Computed values

trigonal CaZnMnF₆ (P3̄1c) | r2SCAN+U | pressure derivative of the band gap: -16.3 meV/GPa | calculated bandgap volume deformation potential αV: 1.31 eV | calculated slope of the minimum direct gap vs. ln(V/V0): 1.34 eV | normalized volume derivative of the magnetic moment, (V/M)(dM/dV): 0.00 | bulk modulus: 80.6 GPa
trigonal YTiSbO₆ (P3̄1c) | r²SCAN | pressure derivative of the band gap: 16.3 meV/GPa | calculated bandgap volume deformation potential αV: -2.53 eV | calculated slope of the minimum direct gap vs. ln(V/V0): -2.79 eV | bulk modulus: 155 GPa
Ca2ZnP2 (Cmc21) | r²SCAN | pressure derivative of the band gap: -25.0 meV/GPa | calculated bandgap volume deformation potential αV: 1.43 eV | calculated slope of the minimum direct gap vs. ln(V/V0): 0.58 eV | bulk modulus: 57.4 GPa
triclinic CsOsH₂Br₈ (P1̄) | r2SCAN+rVV10 | pressure derivative of the band gap: -62.9 meV/GPa | calculated bandgap volume deformation potential αV: 0.76 eV | calculated slope of the minimum direct gap vs. ln(V/V0): 1.14 eV | normalized volume derivative of the magnetic moment, (V/M)(dM/dV): 0.25 | bulk modulus: 12.1 GPa
tetragonal CaTe₂ (I4/mcm) | r2SCAN+rVV10 | pressure derivative of the band gap: -19.2 meV/GPa | calculated bandgap volume deformation potential αV: 0.77 eV | calculated slope of the minimum direct gap vs. ln(V/V0): -0.34 eV | bulk modulus: 40.1 GPa
tetragonal ordered PbZr₀.₂₅Ti₀.₇₅O₃ (I4mm) | r²SCAN | pressure derivative of the band gap: -25.5 meV/GPa | calculated bandgap volume deformation potential αV: 1.36 eV | bulk modulus: 53.4 GPa
hexagonal YFO (P6₃/mmc) | r2SCAN+U | pressure derivative of the band gap: -3.3 meV/GPa | calculated bandgap volume deformation potential αV: 0.57 eV | calculated slope of the minimum direct gap vs. ln(V/V0): 0.59 eV | normalized volume derivative of the magnetic moment, (V/M)(dM/dV): 0.08 | bulk modulus: 175 GPa
triclinic FeSi₄P₄ (P1) | r²SCAN | pressure derivative of the band gap: 4.2 meV/GPa | calculated bandgap volume deformation potential αV: -0.50 eV | calculated slope of the minimum direct gap vs. ln(V/V0): -0.11 eV | bulk modulus: 120 GPa
C6H8AgIN2 (P-1) | r2SCAN+rVV10 | pressure derivative of the band gap: -51.8 meV/GPa | calculated bandgap volume deformation potential αV: 0.62 eV | calculated slope of the minimum direct gap vs. ln(V/V0): 0.43 eV | bulk modulus: 12.0 GPa
monoclinic Pb₂PdCl₆ (P2₁/c) | r2SCAN+rVV10 | pressure derivative of the band gap: -22.0 meV/GPa | calculated bandgap volume deformation potential αV: 0.68 eV | calculated slope of the minimum direct gap vs. ln(V/V0): 0.64 eV | bulk modulus: 30.8 GPa
trigonal SrAgScF₆ (P3̄1c) | r²SCAN | pressure derivative of the band gap: -8.2 meV/GPa | calculated bandgap volume deformation potential αV: 0.43 eV | calculated slope of the minimum direct gap vs. ln(V/V0): 0.43 eV | bulk modulus: 52.1 GPa
rhombohedral bismuth(III) telluride (R3̄c) | r2SCAN+rVV10 | pressure derivative of the band gap: 26.3 meV/GPa | calculated bandgap volume deformation potential αV: -1.10 eV | calculated slope of the minimum direct gap vs. ln(V/V0): -0.51 eV | bulk modulus: 41.9 GPa [observed: Bi2Te3 (R-3m): pressure slope of the gap = -20 meV/GPa; Bi2Te3 (alpha, rhombohedral tetradymite, R-3m): bulk modulus = 32.5 GPa]